Calculated properties

formula	symmetry	case	functional	remark	result	measured
tetragonal In2SbBi	I-42d, #122	-	HSEsol	-	volume per atom 35.5 A^3/atom	-
tetragonal BeCuAgSiS4	I-4, #82	-	LDA	-	volume per atom 17.0 A^3/atom	-
tetragonal LuPd2Ga2	I4/mmm, #139	-	PBEsol	-	formation energy from the elements -0.74 eV atom⁻¹	-
tetragonal XeCl2 (xenon dichloride)	I4/mmm, #139	-	rVV10	-	formation energy from the elements -0.11 eV atom⁻¹	-
tetragonal SrAlN	P4/nmm, #129	-	HSE06	-	calculated bandgap 0.00 eV	-
hexagonal LuTlSSe	P-6m2, #187	-	r2SCAN	-	average electron effective mass 0.40 m₀	-
tetragonal Na2BaSiTe4	I-42m, #121	-	HISS	-	calculated bandgap 2.02 eV	-
PbSnSSe	R3m	+1.6% biaxial strain in the (0001) plane	PBE0-1/3	doubtful: the cells may differ in a second way, such as a distortion that only some of them made, so their differences needn't come from the stated change	calculated bandgap 1.37 eV	-
hexagonal VSe (vanadium monoselenide)	P-6m2, #187	-	LAK	-	volume per atom 15.9 A^3/atom	VSe (P63/mmc): volume = 16.59 Å³/atom (diffraction)
orthorhombic SrYAgSeTe2	Cmcm, #63	-	PBEsol	-	hole conductivity effective mass (directional harmonic mean) 0.270 m₀; polycrystalline shear modulus in the Voigt-Reuss-Hill approximation 26.39 GPa; Young's modulus (Voigt–Reuss–Hill average) 66.67 GPa; highest phonon frequency at q = 0 for the cell used in the calculation 173.2 cm^-1; isotropic Poisson ratio (VRH) 0.263; longitudinal wave speed c_L in a polycrystal 3.638 km s⁻¹	-
orthorhombic Ca2Rh3Pt2B4	Fmmm, #69	cell parameters taken from Ca2Rh3Co2B4	PBEsol	-	calculated bandgap 0.00 eV	-
rhombohedral ZnSiN2 (zinc silicon nitride)	R-3m, #166	-	LDA	-	lowest zone-center optical phonon frequency (negative if imaginary) 127.6 cm^-1	-